First-principles data

rhombohedral Si2CGe [#160], under biaxial strain of +0.5% in the (0001) plane
functional: DFT-PBE
volume: 16 Å3/atom

cubic MnRhNiSn [#216], at p = 15 GPa
functional: DFT-PBEsol
total magnetic moment per atom: 1.0 μB/atom
measured: MnRhNiSn (L2_1 Heusler, Fm-3m) at ambient pressure: saturation moment per atom 1.01 μB

moissanite-6H (silicon carbide), +4.5% equibiaxial strain in (0001), other strain components zero
functional: DFT-PBEsol
harmonic average of the effective mass of holes over crystal directions: 0.507 m0
ΔE vs. the undeformed cell: 71.33 meV per atom
mean in-plane normal stress in the tension-positive convention: 22.28 GPa
measured: SiC (6H, P63mc): hole mass 1 m_e (p-type, Hall measurements)

t-tellurium, -1.6% uniaxial deformation along [11-20]
functional: WC
ΔE vs. the undeformed cell: 1.139 meV per atom
uniaxial stress σ (positive in tension): -0.694 GPa

NbCl4 [C2/m], at 1 GPa
functional: DFT (LDA)
computed lowest direct band-gap energy E_dir: 0.915 eV

monoclinic Pb6S5Se [#12]
functional: revTPSS
remark: doubtful
harmonic average of the effective mass of holes over crystal directions: 0.138 m0

hexagonal KCaCO3F [#187], under biaxial strain of -1.2% in the (0001) plane
functional: GLLB-SC
computed lowest direct band-gap energy E_dir: 8.643 eV

orthorhombic HfSnO4 [#47]
functional: LAK
remark: doubtful: it includes the strain energy of another functional's geometry
ΔE_f: -3.0 eV atom⁻¹

monoclinic Mg2CdZnTe4 [#8]
functional: r2SCAN+D4
effective mass of electrons: 0.17 m0

trigonal Al4Te2SeS [#156]
functional: PET-OMAD-S+D3(BJ) (machine-learned potential)
bulk modulus B_0: 35 GPa

half-Heusler LuNiBi
functional: PBE+U
volume: 22 Å3/atom

orthorhombic WVO4 [#65], +2.4% strain along [100], no Poisson relaxation
functional: DFT-PBE
total magnetic moment per atom: 0.4 μB/atom

α-Ti [P63/mmc]
functional: PET-MAD-S 1.6 (machine-learned potential)
volume: 17 Å3/atom
measured: volume 17.66 Å³/atom (diffraction)

monoclinic indium monoselenide [#12], under biaxial strain of +0.75% in the (010) plane
functional: PBE+D3(BJ)
unit cell dimension a: 11.98 Å
unit cell dimension b: 4.120 Å
cell parameter along the c axis: 4.536 Å
crystal density: 6.149 g/cm³
average nearest-neighbor distance ⟨d_NN⟩: 2.700 Å
shortest bond length from In to its first coordination sphere: 2.700 Å
measured: unstrained InSe (phase not stated): density 5.55 g/cm³

B2 NiMn [Pm-3m], -1% biaxial strain in the (001) plane
functional: DFT-PBE
remark: without LO-TO splitting
top zone-centre optical mode: 247 1/cm

hexagonal chromium phosphide (CrP) [#187]
functional: DFT-PBE
computed electronic band gap: 0.0 eV

AlBAsSb [R3m], -0.75% biaxial strain in the (0001) plane
functional: DFT-PBE
volume: 21 Å3/atom

WSSe [P-3m1]
functional: GFN1-xTB (tight binding)
volume: 18 Å3/atom

cubic SrCaSn2O6 [#225]
functional: HSE06@PBE
computed lowest direct band-gap energy E_dir: 3.316 eV

hexagonal lithium monoboride (LiB) [#194], under +2.25% shear between [0001] and [1-100]
functional: SCAN
D(E) averaged from about 0.2 eV below to about 0.2 eV above E_F: 0.133 states/eV per atom
ΔE vs. the undeformed cell: 0.147 meV per atom
shear component of the stress tensor: 0.190 GPa

hexagonal molybdenum mononitride (MoN) [#194], under biaxial strain of -2% in the (0001) plane
functional: DFT-PBE
out-of-plane strain normal to (0001): 1.050 %

In [Fm-3m]
functional: PET-OMat-S (machine-learned potential)
volume: 28 Å3/atom
measured: In (I4/mmm): volume 25.49 Å³/atom (diffraction)

gallium selenide (GaSe), 2D form, uniaxial Δa/a_0 = +1.5%, with a the shortest lattice vector
functional: DFT-PBEsol
CBM depth below vacuum: 3.9 eV

CdSb [Pmmm]
functional: PW91
D(E) averaged from about 0.2 eV below to about 0.2 eV above E_F: 0.518 states/eV per atom
average band velocity magnitude at E_F: 11.70 10⁵ m/s

kesterite CZTSe [#82], -1% uniaxial deformation along [110]
functional: PET-OMAD-S (machine-learned potential)
volume: 23 Å3/atom
measured: unstrained Cu2ZnSnSe4 (I-42m): volume 22.93 Å³/atom (diffraction)

trigonal Al2NP [#156], under biaxial strain of +2.4% in the (10-10) plane
functional: DFT-PBEsol
lowest Γ-point phonon frequency excluding acoustic modes (imaginary reported as negative): 144.4 1/cm

cubic NbTa [#221]
functional: DFT-PBEsol
C44: 51.52 GPa
Poisson's ratio (Voigt–Reuss–Hill average): 0.370
polycrystalline longitudinal sound velocity: 4.573 km/s
polycrystalline transverse sound velocity: 2.077 km/s
Θ_D (elastic): 268.1 K
measured: Nb0.5Ta0.5 (alloy, Im-3m): Debye temperature 261 K

monoclinic Ti4MoN5 [#12], under biaxial strain of -1% in the (001) plane
functional: PET-OMAD-S (machine-learned potential)
ΔE vs. the undeformed cell: 2.752 meV per atom
mean in-plane normal stress in the tension-positive convention: -4.731 GPa

Li2Sr [Fd-3m]
functional: vdW-DF-cx
D(E) averaged from about 0.2 eV below to about 0.2 eV above E_F: 0.979 states/eV per atom

cubic nickel germanide (NiGe) [#198]
functional: PET-OMat-S (machine-learned potential)
volume: 13 Å3/atom
measured: NiGe (Pnma): volume 13.40 Å³/atom (diffraction)

Ba2BiNbO6 [P4/mmm], at 2.5 GPa
functional: DFT-r2SCAN
D(E) averaged from about 0.2 eV below to about 0.2 eV above E_F: 0.124 states/eV per atom

Li4Ga4S3Se5 [P3m1]
functional: optB86b-vdW
D(E) averaged from about 0.4 eV below to about 0.4 eV above E_F: 0.328 states/eV per atom